copper cadmium gallium selenide (CuCd₂GaSe₄) (space group I4̄2m) by r²SCAN+SOC (remark: doubtful: it includes the strain energy of another functional's geometry) → ΔEf -0.6 eV per atom
CsRbH₂Se₂ (space group P1) by TM → volume per atom 30 Å^3/atom
Y-Hf-Ag compound YHfAg (space group P2₁/m) by DFT (PBEsol) → average DOS within approximately ±0.4 eV of the Fermi level 0.836 states/eV per atom, largest normal-mode wavenumber at the simulation cell's Brillouin-zone center 185.5 cm-1
Ti2N (space group Cmcm) by MACE-MPA-0 (machine-learned potential) → volume per atom 12 Å^3/atom [measured: Ti2N (I41/amd): volume 12.58 Å³/atom (diffraction)]